At the GGA-PBEsol level, a nanosheet of tin(IV) selenide (on the lattice of ZrSe2) shows an average distance from each atom to its closest neighbor of 2.694 Å, a thickness t measured between outermost atomic centres of 3.217 Å and a mean Sn-site bond distance (CN = 6) of 2.694 Å.
At the GW (G0W0 from PBE) level, SnSi3O8 (C2) shows a computed direct band gap of 6.597 eV.
At the HSE06 level, Y2ScAlO6 (P-6m2, hexagonal) shows a computed bandgap of 4.9 eV.
At the LDA level, Hf2Nb3N5 (P-6m2, hexagonal) shows a mean density of states in a window of roughly ±0.2 eV centred on EF of 0.344 states/eV per atom.
At the HSE06 level, PbSnO2 (Cmc2_1, orthorhombic) (at 4.5 GPa) shows a computed direct band gap of 2.123 eV.
According to SevenNet-0 (machine-learned potential), magnesium sulphate (Cmcm, orthorhombic) has an average volume per atom of 12 Å³/atom. As measured, it has a volume of 10.96 Å³/atom (4 K, diffraction).
At the LDA level, TiO2 (P3221) shows a computed direct band gap of 3.766 eV. As measured, TiO2 (anatase, I41/amd) has a smallest direct gap of 3.5 eV.
According to GGA-PBE, CoNiSi4 (R-3m, rhombohedral) (-2.4% biaxial strain in the (11-20) plane) has a mean density of states in a window of roughly ±0.4 eV centred on EF of 0.212 states/eV per atom, an elastic strain energy of 15.95 meV atom⁻¹ and an average in-plane normal stress (+ tensile, − compressive) of -8.480 GPa.
According to GGA-PBEsol, Cd3ZnS4 (P-43m, cubic) (-0.5% biaxial strain in the (001) plane) (remark: doubtful) has a static εr of 10.
At the PBE+U level, Na3Li2CoO4 (Pmn2_1, orthorhombic) shows an average volume per atom of 12 Å³/atom.
At the GFN1-xTB (tight binding) level, Ga3AlN4 (Pm, monoclinic) (+1% biaxial strain in the (001) plane) shows an average volume per atom of 13 Å³/atom.
According to CHGNet 0.3.0 (machine-learned potential), copper gallium disulfide (P4/mmm, tetragonal) has an average volume per atom of 17 Å³/atom. In experiments on CuGaS2 (I-42d), the volume is 18.75 Å³/atom (diffraction).
At the BLYP level, cadmoindite (cadmium thioindate) shows a harmonic average of the effective mass of holes over crystal directions of 0.973 m_0. In the lab, it shows a hole mass of 0.3 m_e.
According to HSE06@PBE, zirconium orthosilicate (Cmmm, orthorhombic) (on the lattice of ZrGeO4) has a computed direct band gap of 3.259 eV.
At the PBE+D3(BJ) level, TaPtAs2Br2 (Pm, monoclinic) (-0.5% uniaxial strain along [010]) shows an average volume per atom of 22 Å³/atom.
According to PBE+D3, tetrasodium orthosilicate (P-1, triclinic) (-2% uniaxial strain along [010]) has a computed bandgap of 3.2 eV.
According to TASK, vacancy-ordered double perovskite cesium titanium(IV) chloride (at 4.5 GPa) has a computed bandgap of 2.8 eV. In experiments on Cs2TiCl6 (Fm-3m), the optical gap is 2.54 eV (film, optical absorption onset).
According to HSE06@PBE, Li8PtO6 (R-3, rhombohedral) has a computed direct band gap of 3.968 eV.
According to EAM (force field), Fe4Co3Pd (Cmmm, orthorhombic) has a frequency of the lowest Γ-point optical mode (negative values denote imaginary frequencies) of 120.1 cm-1.
At the GGA-PBEsol level, sphalerite zinc telluride (+1% biaxial strain in the (110) plane) shows an elastic strain energy of 1.673 meV atom⁻¹ and an average in-plane normal stress (+ tensile, − compressive) of 0.955 GPa.
According to SevenNet-l3i5 (machine-learned potential), Sr2SnTiO6 (Pmm2, orthorhombic) has a heat of formation of -2.7 eV atom⁻¹.
According to GGA-PBE, FeCo9 (Amm2, orthorhombic) has a mean density of states in a window of roughly ±0.2 eV centred on EF of 0.936 states/eV per atom, a degree of spin polarisation around EF of -65.84 % and a maximum spin magnetic moment on a single atom of 2.503 μB.
At the PET-OMat-S (machine-learned potential) level, CuInSSe (R3m, rhombohedral) shows a frequency of the lowest Γ-point optical mode (negative values denote imaginary frequencies) of 46.31 cm-1.
At the PET-OMAD-S (machine-learned potential) level, AlTaCSi (R3m) shows an average volume per atom of 13 Å³/atom.
According to MACE-MPA-0 (machine-learned potential), TiPd2NiSi4 (Pm) (remark: without LO-TO splitting) has a highest-frequency Γ mode without LO–TO splitting of 342 cm-1.
At the GGA-PBEsol level, CoRu2 (Fm-3m, cubic) (on the lattice of CoCu2) shows a mean density of states in a window of roughly ±0.2 eV centred on EF of 1.453 states/eV per atom, a mean Fermi speed of 3.315 10⁵ m/s, a degree of spin polarisation around EF of -13.16 % and a maximum spin magnetic moment on a single atom of 0.893 μB.
At the GGA-PBE level, Ta2Nb3N5 (P-6m2, hexagonal) shows an a of 2.957 Å, a lattice parameter c of 14.45 Å, a crystal density of 10.79 g/cm^3, an average distance from each atom to its closest neighbor of 2.233 Å, a smallest first-neighbour distance of niobium of 2.235 Å and a longest center-to-vertex distance in the Nb coordination polyhedron of 2.244 Å.
According to GGA-PBE, Na2MgC2O6 (R-3, rhombohedral) (at 2.5 GPa) has an average volume per atom of 10 Å³/atom. Experiment gives Na2MgC2O6 (R-3) at ambient pressure a volume of 10.54 Å³/atom (diffraction).
At the r²SCAN level, MoGeSi (Fdd2, orthorhombic) shows a heat of formation of -0.2 eV atom⁻¹.
At the CHGNet 0.3.0 (machine-learned potential) level, scandium(III) oxide (R3m, rhombohedral) (-2.4% uniaxial strain along [11-20]) shows an average volume per atom of 12 Å³/atom. As measured, unstrained Sc2O3 (Ia-3) has a volume of 11.92 Å³/atom (diffraction).
According to GGA-PBEsol, bismuth orthovanadate (P4/nbm, tetragonal) (+2.4% uniaxial strain along [100]) has a lattice parameter c of 4.760 Å, a crystal density of 7.125 g/cm^3, an average distance from each atom to its closest neighbor of 1.847 Å, a smallest first-neighbour distance of bismuth of 2.425 Å, a longest center-to-vertex distance in the Bi coordination polyhedron of 2.483 Å and an average transverse strain of -0.738 %. In experiments on unstrained BiVO4 (pucherite, Pbcn), the density is 6.57 g/cm³.
At the GGA-PBEsol level, HfZrGe2O8 (I-4m2, tetragonal) shows a harmonic average of the effective mass of holes over crystal directions of 2.363 m_0.